Calculated properties

Crystal	Symmetry	System	Functional	Remark	Result	observed
lead(II) selenide	-	atomically thin sheet, lattice parameters set to SnSe values	r2SCAN meta-GGA	-	computed band gap 1.44 eV	-
orthorhombic perovskite sodium tantalum oxide	#62	under 4 GPa pressure	DFT (PBEsol)	-	lowest zone-center optical phonon frequency (negative if imaginary) 63.78 1/cm; ε<sub>∞</sub> (isotropic average) 5.327; mean long-wavelength refractive index 2.308	-
Mn<sub>2</sub>NBr	#166	-	r2SCAN meta-GGA	not the ground state; doubtful	volume 15.9 Å³/atom	-
ZrTiSn<sub>2</sub>S<sub>8</sub>	-	atomically thin sheet, biaxial strain ε<sub>∥</sub> = +1.5%	DFT-LDA	-	strain energy E<sub>s</sub> 4.590 meV atom⁻¹; average in-plane stress (tensile positive) 1.253 N/m	-
orthorhombic lanthanum gallium oxide	-	-	DFT (PBE)	-	m<sub>e</sub>* 0.50 m₀	-
In2Ga3AsN4	P1	+2.4% uniaxial strain along [001], other dimensions held	DFT (PBEsol)	-	strain energy E<sub>s</sub> 6.124 meV atom⁻¹; σ (uniaxial, tension positive) 5.429 GPa	-
W3MoS2Se6	P3m1	-2.4% uniaxial strain along [11-20]	PBE+D3(BJ)	-	length of lattice vector a 3.235 angstrom; c 25.28 angstrom; theoretical density 8.716 g/cm^3; mean NN distance 2.479 angstrom; shortest Mo–X distance (X in the first shell) 2.507 angstrom; maximum first-shell Mo–neighbour separation r<sub>max</sub> 2.526 angstrom	-
Ga3B2P5	R3m	-	DFT (PBE)	-	computed band gap 0.73 eV	-
NbW<sub>3</sub>Se<sub>8</sub>	#187	-	MACE-MPA-0 (machine-learned potential)	doubtful: it includes the strain energy of another functional's geometry	E<sub>form</sub> -0.62 eV per atom	-
buetschliite (K<sub>2</sub>CaC<sub>2</sub>O<sub>6</sub>)	-	biaxially strained by -0.5% in the (0001) plane	DFT (PBE)	-	lowest zone-center optical phonon frequency (negative if imaginary) 55.11 1/cm; ε<sub>∞</sub> (isotropic average) 2.521; mean long-wavelength refractive index 1.588; birefringence n<sub>∥</sub> − n<sub>⊥</sub> relative to the optic axis -0.175	unstrained K2CaC2O6 (R-3m): refractive index 1.605 (at 589 nm, in the basal plane)
B2 NiAl	Pm-3m	-0.5% biaxial strain in the (001) plane	MEAM (force field)	without LO-TO splitting	top zone-centre optical mode 310 1/cm	-
Hf<sub>2</sub>Mo<sub>3</sub>N<sub>5</sub>	#139	-	DFT (PBE)	-	volume 10.9 Å³/atom	-